DFT results

PBEsol run on Cr3Si [Fm-3m], +1.6% uniaxial strain along [001] finished: lowest zone-centre optic mode frequency (negative when imaginary) = 180.5 cm-1
HSE06 run on perovskite GdScO₃, +1% uniaxial strain parallel to [100] (remark: without LO-TO splitting) finished: highest-frequency Γ mode without LO–TO splitting = 663 cm-1; vs experiment: unstrained GdScO3 (Pnma): highest zone-centre phonon 669 cm⁻¹ (single crystal, polarized Raman scattering at room temperature)
HSE06 run on delta-Al3Ni2 [P-3m1], -2% uniaxial strain along [11-20] finished: average volume per atom = 13.4 Å^3/atom
PBEsol run on Cu₃TaS₂Te₂ [Cmm2], +1.5% uniaxial strain parallel to [010] finished: computed smallest direct gap = 1.701 eV
HSE06 run on LiIr₂ [Fd3̄m] finished: polycrystalline Poisson's ratio ν (Hill average) = 0.367, speed of sound (longitudinal, polycrystalline) = 4.352 km s⁻¹, S-wave velocity of the polycrystalline material = 1.996 km s⁻¹, Debye temperature from elastic constants = 267.2 K
HSE06 run on MgSc₂Pd₃ [P4/mmm] finished: bulk modulus B0 = 105 GPa
r2SCAN+D3(BJ)-ATM+SOC run on BaMgAu₂Ga [I4̄m2] finished: N(E) within ~0.2 eV of EF = 0.476 states/eV per atom
GAM run on Sr₂IrGa [R3m] finished: heat of formation = -0.15 eV/atom
r2SCAN+D3(BJ)-ATM run on MgZn₃Se₄ [Pm] finished: directionally averaged hole effective mass (harmonic mean) = 0.403 mₑ
HSE06 run on Zr₂O [P3̄m1] finished: N(E) within ~0.2 eV of EF = 0.231 states/eV per atom, mean Fermi velocity ⟨vF⟩ = 7.057 10⁵ m/s
LDA run on Ga₂SSe₂ [Cm] finished: average volume per atom = 22.4 Å^3/atom
PET-OMAD-S+D3(BJ) (machine-learned potential) run on Sn₃S₅Se [P31m], -1.5% biaxial strain parallel to (0001) finished: average volume per atom = 21.2 Å^3/atom
LDA run on CsRb₂InBr₃Cl [Pm] finished: directionally averaged hole effective mass (harmonic mean) = 1.540 mₑ, mixing energy relative to CsRb₂InBr₄ and CsRb₂InCl₄ in the P2/m structure = 6.808 meV per atom
PBEsol run on InAl₅N₄As₂ [R3], +0.8% biaxial strain parallel to (0001) finished: total (electronic + ionic) dielectric constant = 13.2
HSE12 run on MgScTa [P3m1] finished: average volume per atom = 21.1 Å^3/atom
HSE06 run on SrSe [P6₃/mmc] finished: average volume per atom = 31.2 Å^3/atom; vs experiment: SrSe (Fm-3m): volume 30.23 Å³/atom (diffraction)
r²SCAN run on Cu₂MnZrSe₄ [Fmm2] finished: magnetic moment per atom = 0.00 μB/atom
PBEsol run on Zn2SnSiO6 [R3] finished: bulk modulus B0 = 163 GPa
rVV10 run on AuH4WNS4 [I-4] finished: CBM effective mass = 2.41 mₑ
r²SCAN run on Al₂SiTe [I4̄2d] (remark: without LO-TO splitting) finished: highest-frequency Γ mode without LO–TO splitting = 470 cm-1
MACE-MPA-0 (machine-learned potential) run on Ca₂AuN [R3̄m] (remark: without LO-TO splitting) finished: highest-frequency Γ mode without LO–TO splitting = 366 cm-1
PBEsol run on GeO₂ [I4̄] finished: heat of formation = -1.65 eV/atom; vs experiment: GeO2 (amorphous): formation enthalpy -540 kJ/mol
r2SCAN+SOC run on CaPtGe [P6₃/mmc] finished: average volume per atom = 21.4 Å^3/atom; vs experiment: CaPtGe (Pnma): volume 19.59 Å³/atom (diffraction)
r²SCAN run on Hf₄CoAl [I422] finished: lowest zone-centre optic mode frequency (negative when imaginary) = -51.80 cm-1